Simulation summary

Ba2HgS5 (#62)
functional: vdW-DF-cx
unit-cell parameter a: 12.118 Å
lattice constant b: 8.534 Å
unit-cell parameter c: 8.274 Å
measured: a = 12.19, b = 8.677, c = 8.371 Å (293 K, diffraction, on the paper's own axes)